At the vdW-DF2 level, trigonal Au$_{2}$CuIn$_{2}$Ni (space group P3m1, no. 156) shows a calculated band gap of 0.00 eV.

At the rVV10 level, monoclinic MnSe$_{3}$V (space group P2$_{1}$/m, no. 11) (biaxially strained by +2.25% in the (001) plane) shows a calculated band gap of 0.00 eV.

At the TM level, hexagonal MoPt$_{5}$ (space group P$\bar{6}$2m, no. 189) shows a calculated band gap of 0.00 eV.

According to v2-sregTM, orthorhombic Al$_{10}$CuIr (space group Pmmm, no. 47) (+6.75% shear, axes [010] and [001]) has a calculated band gap of 0.00 eV.

According to evGW0@r2SCAN, triclinic AlIn$_{2}$Se$_{3}$ (space group P1, no. 1) (ε_[010] = +3.6%, uniaxial) has a calculated band gap of 1.86 eV.

At the DFT-HSE06 level, rhombohedral CaNi$_{4}$Sb$_{2}$ (space group R$\bar{3}$m, no. 166) shows a calculated band gap of 0.00 eV.

At the PBEsol+D3 level, monoclinic Ba$_{4}$I$_{2}$PbSe (space group P2/m, no. 10) (biaxially strained by -4.5% in the (001) plane) shows a calculated band gap of 0.00 eV.

According to DFT-HSE06, tetragonal Pd$_{8}$Ru (space group I4/mmm, no. 139) has a calculated band gap of 0.00 eV.

At the DFT-PBEsol level, rhombohedral CuLu$_{5}$S$_{2}$Se$_{6}$ (space group R3m, no. 160) shows a calculated band gap of 0.99 eV.

According to HSE06+D3(BJ), triclinic C$_{4}$H$_{6}$Cl$_{10}$Si$_{4}$ (space group P$\bar{1}$, no. 2) (8 GPa) has a calculated band gap of 5.90 eV.

At the DFT-HSE06 level, cubic double perovskite NbO$_{6}$Pb$_{2}$Sc shows a calculated band gap of 3.67 eV. In experiments on NbO6Pb2Sc (alloy, Pm-3m), the band gap is 3.2 eV (optical absorption edge).

At the DFT-HSE06 level, HfCo4Al5 (space group P4/mmm) shows a calculated band gap of 0.00 eV.